In the lab, EuWO4 (I41/a) shows a = 5.411, c = 11.936 Å (scheelite type). When scheelite-type EuWO4 is calculated with r²SCAN+rVV10, the lattice parameter a is 5.349 Å and the c-axis lattice parameter is 11.625 Å.

Experimentally, Tl2Cd2(SO4)3 (P213) has a = 10.385 Å (langbeinite). We ran BLYP on langbeinite-type Tl2Cd2(SO4)3 and found that its lattice parameter a is 10.746 Å.

We ran RPBE on monoclinic NaCeP2Se6 (P2_1/c) and found that its lattice parameter a is 13.063 Å, its unit-cell parameter b is 7.962 Å, its c-axis lattice parameter is 12.044 Å and its lattice parameter β is 113.85 deg.

Measurements on PrLuSe3 (Cmcm) find a = 4.005, b = 12.996, c = 9.865 Å (single crystal, 193 K, single-crystal X-ray diffraction, on the paper's own axes). We ran BLYP on orthorhombic PrLuSe3 (Cmcm) and found that its lattice parameter a is 4.115 Å, its unit-cell parameter b is 13.455 Å and its c-axis lattice parameter is 10.151 Å.